DFT results

DFT (PBEsol) gives CHf2N3SiTi3 (Imm2) (remark: doubtful: the cells may differ in a second way, such as a distortion that only some of them made, so their differences needn't come from the stated change) a mean distance between the titanium site and the 6 closest atoms of 2.324 Å.

rev-vdW-DF2 predicts that Cd4S2SeTe (Pmm2) (at 4.5 GPa) has a V/N of 22.3 Å³ per atom.

vdW-DF2 gives Si8TaTi7 (Pmmm) an average DOS within approximately ±0.4 eV of the Fermi level of 0.666 states/eV per atom.

DFT (LDA) gives CdI2-type Br2Fe (under uniaxial strain of -2% in the [11-20] direction) an average DOS within approximately ±0.2 eV of the Fermi level of 0.980 states/eV per atom, an average electron speed at the Fermi level of 1.130 10⁵ m/s, a spin polarization near E_F of -99.99 %, a largest atomic spin magnetic moment of 3.431 Bohr magnetons, a ΔE vs. the undeformed cell of 2.001 meV per atom and an applied uniaxial stress (σ > 0 for tension) of -1.471 GPa. Experimentally, unstrained Br2Fe (P-3m1) has an ordered moment of 4.2 μB (for Fe, 4.2 K).

PET-OMAD-S+D3(BJ) (machine-learned potential) predicts that ordered Cd0.5Hg0.25Zn0.25S (P3m1) (P3m1 ordering, 10% unlike pairs) has a formation energy per atom of -0.59 eV/atom.

DFT (PBE) predicts that Ge5SiN8 (Pm) (+2% uniaxial strain along [001], other dimensions held) (remark: doubtful) has a harmonic mean of the directional hole effective masses of 4.591 m0 and a ΔE vs. the undeformed cell of 4.415 meV per atom.

DFT (PBE) predicts that Ca2N2Zn (I4/mmm) (under uniaxial strain of +2.4% in the [110] direction) (remark: doubtful) has a mean electronic dielectric constant ε_∞ of 6.286 and a mean long-wavelength refractive index of 2.507.

DFT (r2SCAN) gives TiRuO3 (R3c) (at 5 GPa) a volume strain ε_V of -2.023 %.

DFT (PBEsol) gives a sheet of GeSc2Se2Te2 (-1% biaxial strain in its plane) (remark: doubtful) an E_vac − E_F of 5.13 eV.

PET-OMat-S (machine-learned potential) predicts that C5NbSi4 (P3m1) has a formation energy per atom of -0.09 eV/atom.

PET-MAD-S 1.6 (machine-learned potential) predicts that BaCl2F2Pb (R-3m) has a shear modulus (VRH average) of 8.34 GPa, a Hill Young's modulus E_H of 23.24 GPa, a C11 of 52.31 GPa, a C12 of 37.56 GPa, a C13 of 29.43 GPa and a C33 of 39.15 GPa.

MACE-MPA-0 (machine-learned potential) gives PbTe2Zn (R-3m) a formation energy per atom of -0.29 eV/atom.

Stillinger-Weber (force field) gives a two-dimensional (2D) nanosheet of S5SeW3 (uniaxially strained by +1.5% along a shortest lattice vector) a ΔE vs. the undeformed cell of 2.412 meV per atom and a uniaxial stress (tension positive) of 1.776 N/m.

DFT (r2SCAN) predicts that SnGeN2 (I-42d) (remark: doubtful) has an average DOS within approximately ±0.2 eV of the Fermi level of 0.023 states/eV per atom.

PET-MAD-S 1.6 (machine-learned potential) predicts that Ag5CuSb2 (Pmm2) has a shear modulus (VRH average) of 16.43 GPa and a Hill Young's modulus E_H of 46.38 GPa.

PBE+D3(BJ) predicts that ordered AlSe0.5S0.5 (P21/m) has a calculated direct band gap of 1.685 eV.

PET-OMat-S (machine-learned potential) gives ordered GdGe0.5Si0.5 (Amm2) a formation energy per atom of -0.80 eV/atom.

PBE+D3(BJ) gives Br2NbSe2 (C2/m) ((001) in-plane biaxial strain of +3.6%, no out-of-plane cell relaxation) an electron effective mass m* of 0.61 m0.

DFT (PBE) gives ordered Mg0.5Cd0.5SnO3 (R3) a C13 of 73.37 GPa, a C33 of 178.7 GPa, a C44 of 43.08 GPa, an isotropic Poisson ratio (VRH) of 0.313, an aggregate compressional wave velocity V_P of 5.781 km/s and an aggregate shear-wave velocity V_S of 3.017 km/s.

PET-OMat-S (machine-learned potential) predicts that Ti2TaWRu4 (P4/mmm) has a bulk modulus B_0 of 232 GPa.

DFT (PBEsol) gives Bi2Pd (I4/mmm) a C44 of 16.80 GPa, an isotropic Poisson ratio (VRH) of 0.365, an aggregate compressional wave velocity V_P of 2.784 km/s, an aggregate shear-wave velocity V_S of 1.284 km/s and a θ_D from elastic constants of 149.1 K. Experimentally, Bi2Pd (I4/mmm) has a Debye temperature of 138 K (tetragonal beta phase, single crystal, calorimetric, relaxation calorimetry).

PBEsol0 gives InN3ScY (Cm) a calculated band gap E_g of 2.68 eV.

DFT (PBEsol) gives AuS3Sb (R3c) (at p = 0.5 GPa) a V/N of 22.3 Å³ per atom.

PET-OMat-S (machine-learned potential) predicts that ordered BaZr0.5Ti0.5O3 (P4/mmm) ([100], [001] shear strain component = +1.2%) has a ΔE vs. the undeformed cell of 0.618 meV per atom and a shear stress of 1.165 GPa.